- Ga₈Se₅S₃ (P3m1): HSE06@PBE calculated smallest direct gap 1.783 eV
- SnSi₃O₈ (Cmmm), sheared by +2.25% between the [010] and [001] axes: DFT-r2SCAN mean nearest-neighbour (NN) spacing 1.798 Å, shortest O–neighbor distance in the first coordination shell 1.761 Å, longest O–neighbour distance in the first coordination sphere 2.174 Å
- SrMgS2 (P4/mmm), on the lattice of SrMgSe2: DFT-PBEsol electron effective mass m* 0.17 m₀
- rock-salt ZrN, (001) plane strained biaxially by -1.5%: SCAN near-Fermi-level density of states (DOS, window half-width ≈ 0.2 eV) 0.314 states/eV per atom, avg. Fermi velocity v_F 10.61 10⁵ m/s, strain energy 10.48 meV atom⁻¹, mean in-plane normal stress in the tension-positive convention -10.04 GPa
- Hg4Cr2As3I3 (Pm), no spin: SCAN (remark: doubtful: it includes the strain energy of another functional's geometry) ΔE vs. ferromagnetic start 2226 meV per Cr atom
- MnSc₃O₆ (Cmc2₁): PBE+U maximum local spin moment 3.790 Bohr magnetons
- TaOsHgZn (P4mm), at 8 GPa: DFT-PBEsol near-Fermi-level density of states (DOS, window half-width ≈ 0.2 eV) 0.501 states/eV per atom, avg. Fermi velocity v_F 4.497 10⁵ m/s
- Te (Pmma): MACE-MPA-0 (machine-learned potential) (remark: doubtful) speed of sound (longitudinal, polycrystalline) 2.919 km s⁻¹, polycrystalline transverse sound velocity 1.246 km s⁻¹, Θ_D (elastic) 131.3 K [measured: Te (P3121): longitudinal speed of sound = 2610 m/s, Debye temperature = 153 K (low temperature limit); Te (P3221): transverse speed of sound = 1.41 km/s (polycrystal, 98% dense, ultrasonic pulse-echo)]
- B20 CoSi, (001) plane strained biaxially by -1%: DFT-PBEsol (remark: without LO-TO splitting) highest phonon wavenumber at q = 0 (without LO–TO splitting) 453 cm^-1 [measured: unstrained CoSi (P213): highest zone-centre phonon = 420 cm⁻¹ (single crystal, infrared reflectivity)]
- CdCoBr4, sheet, +2% biaxial strain in its plane: DFT-PBEsol EA 5.9 eV
- Sc6Co2In (Immm): DFT-PBE net spin moment 0.0 μ_B/atom
- VTi₃O₈ (Cm): PET-OMat-S (machine-learned potential) (remark: without LO-TO splitting) highest phonon wavenumber at q = 0 (without LO–TO splitting) 877 cm^-1
- ScGe₂SbTe₅ (P3m1), sheared by +0.75% between the [112̄0] and [0001] axes: rev-vdW-DF2 hole conductivity effective mass (directional harmonic mean) 0.128 m₀, strain energy 0.172 meV atom⁻¹, τ_shear 0.248 GPa
- layered CoLiO₂ (R3̄m): DFT-PBEsol volume 8 Å^3/atom [measured: volume = 8.06 Å³/atom (diffraction)]
- TiZrPb₂O₆ (Pmm2): DFT-PBE lattice parameter along the a axis 4.034 Å, unit-cell parameter b 7.986 Å, unit cell dimension c 4.452 Å, D_calc 7.519 g cm⁻³, mean nearest-neighbour (NN) spacing 2.044 Å, smallest separation between any lead atom and another atom 2.488 Å
- AlBN₂ (Cm), (001) plane strained biaxially by +1%: GW (G0W0 from PBE) calculated E_gap 3.7 eV
- TiZr₂SSe₅ (Cm), under uniaxial strain of +1% in the [010] direction: r²SCAN+D3(BJ) longest S–neighbour distance in the first coordination sphere 2.551 Å, average transverse strain -0.180 %
- Ti₂N₂O (Cmc2₁), under uniaxial strain of -1% in the [100] direction: DFT-PBEsol lattice parameter along the a axis 9.924 Å, unit-cell parameter b 6.016 Å, unit cell dimension c 5.443 Å, D_calc 2.856 g cm⁻³, mean nearest-neighbour (NN) spacing 1.841 Å, shortest Ti–neighbor distance in the first coordination shell 1.807 Å
- Mo₄SeS₇ (Cm): GFN1-xTB (tight binding) (remark: doubtful: it relaxed to a cell whose proportions differ from the given one's by over 8%) wavenumber of the lowest-lying optical phonon at the Brillouin zone centre (negative if imaginary) 20.43 cm^-1
- AuCs₃S (P6₃/mmc): DFT-r2SCAN D_calc 4.061 g cm⁻³, mean nearest-neighbour (NN) spacing 3.437 Å, lattice parameter along the a axis 8.324 Å, unit cell dimension c 8.555 Å, average of the 6 shortest interatomic distances from the Au site 4.162 Å
- wurtzite LiCl, (0001) plane strained biaxially by -2.4%: DFT-PBEsol strain energy 3.134 meV atom⁻¹, mean in-plane normal stress in the tension-positive convention -0.988 GPa
- Mg3Zn3Al4N8 (C2), +3% uniaxial strain along [010], other dimensions held: DFT-PBEsol electron effective mass m* 0.21 m₀
- TiHf₂C₃ (P3̄m1): PET-MAD-S 1.6 (machine-learned potential) volume 12 Å^3/atom
- tetragonal perovskite RuSrO₃ (I4/mcm), +2.4% (001) biaxial strain, out-of-plane dimension fixed: DFT-PBE net spin moment 0.4 μ_B/atom [measured: unstrained RuSrO3 (perovskite): saturation moment per atom = 0.32 μB (approximate, ground state)]
- CdSnSeTe (Cm): DFT-PBEsol D_calc 6.864 g cm⁻³, mean nearest-neighbour (NN) spacing 2.881 Å, lattice parameter along the a axis 13.99 Å, unit-cell parameter b 4.250 Å, unit cell dimension c 7.247 Å, lattice angle β of the conventional cell 100.5 deg
- SnNaP (P6₃mc): DFT-PBEsol heat of formation -0.3 eV atom⁻¹
- Cr2PtSe2Te4 (P3m1), +3% biaxial strain in the (0001) plane, other dimensions held: rev-vdW-DF2 near-Fermi-level density of states (DOS, window half-width ≈ 0.2 eV) 0.465 states/eV per atom, spin polarisation of the electronic states near the Fermi level 38.57 %, maximum local spin moment 2.894 Bohr magnetons, strain energy 17.11 meV atom⁻¹, mean in-plane normal stress in the tension-positive convention 3.625 GPa
- VFe₂Si₂ (Pbcm): DFT-PBE heat of formation -0.4 eV atom⁻¹
- anti-K2NiF4-type Sr₄Sb₂O: r²SCAN+rVV10 calculated E_gap 1.3 eV
- Zn₃Cd₂Se₄Te (Imm2): DFT-PBE electron effective mass m* 0.06 m₀
- In₃AlO₆ (R3): WC (remark: doubtful: it includes the strain energy of another functional's geometry) heat of formation -1.9 eV atom⁻¹
- Mn₂STe (R3̄m), under uniaxial strain of +2.4% in the [0001] direction: DFT-PBEsol net spin moment 0.0 μ_B/atom